DFT results

PBEsol run on trigonal In2PSb (No. 156) finished: lattice constant a = 4.368 Å, lattice constant c = 7.220 Å, density = 5.322 g/cm³, mean distance to the nearest neighbour = 2.622 Å, shortest distance from In to its first shell of neighbours = 2.553 Å, longest distance from In to its first shell of neighbours = 2.824 Å
PBE+U run on Ba4V3O10 (Fmm2) finished: lattice constant a = 5.762 Å, lattice constant b = 28.97 Å, lattice constant c = 5.741 Å
PBE run on monoclinic In10GaSn (No. 5), -1.2% biaxial strain in the (001) plane finished: lattice constant a = 11.40 Å, lattice constant b = 5.688 Å, lattice constant c = 10.37 Å, density = 6.909 g/cm³, mean distance to the nearest neighbour = 3.283 Å, shortest distance from Ga to its first shell of neighbours = 3.257 Å
PBEsol run on hexagonal YAlSe3 (No. 194) finished: lattice constant a = 4.264 Å, lattice constant c = 15.96 Å, density = 4.663 g/cm³, mean distance to the nearest neighbour = 2.574 Å
PBE+D3(BJ) run on monoclinic W2S3Se (No. 8), -1% uniaxial strain along [010] finished: lattice constant a = 12.45 Å, lattice constant b = 3.156 Å, lattice constant c = 11.05 Å, density = 8.399 g/cm³, mean distance to the nearest neighbour = 2.424 Å, shortest distance from Se to its first shell of neighbours = 2.527 Å
PBE run on AgAlB4C4 (P2/m), +0.5% uniaxial strain along [001] finished: lattice constant a = 4.715 Å, lattice constant b = 2.767 Å, lattice constant c = 7.685 Å, density = 3.874 g/cm³, mean distance to the nearest neighbour = 1.686 Å, shortest distance from C to its first shell of neighbours = 1.545 Å
LDA run on tetragonal La2ScAlO6 (No. 123), at 3 GPa finished: lattice constant a = 3.878 Å, lattice constant c = 7.629 Å, density = 6.452 g/cm³, mean distance to the nearest neighbour = 2.043 Å, shortest distance from Al to its first shell of neighbours = 1.793 Å, longest distance from Al to its first shell of neighbours = 1.939 Å
PBE+U run on MnSe2O6 (P21/c) finished: lattice constant a = 5.159 Å, lattice constant b = 6.918 Å, lattice constant c = 9.004 Å, β of the conventional cell = 124.3 °; vs experiment: a = 5.061, b = 6.66 Å (single crystal, single-crystal X-ray diffraction, on the paper's own axes)